{"compound": "ZrTe (zirconium monotelluride)", "space_group": "Fm-3m, #225", "measured": "ZrTe (P-6m2): volume 23.68 Å³/atom (diffraction)", "method": "HSE06", "volume [Å³/atom]": 25}
{"compound": "Li2SiF6", "space_group": "P321", "method": "r2SCAN", "volume [Å³/atom]": 10}
{"compound": "HfO₂ (hafnium dioxide)", "space_group": "P4₂/nmc, #137", "measured": "HfO2 (P21/c): volume 11.53 Å³/atom (diffraction)", "method": "rev-vdW-DF2", "volume [Å³/atom]": 11}
{"compound": "Zr4N2O5", "space_group": "I4cm", "system": "+2% biaxial strain in the (110) plane", "method": "PBEsol", "volume [Å³/atom]": 12}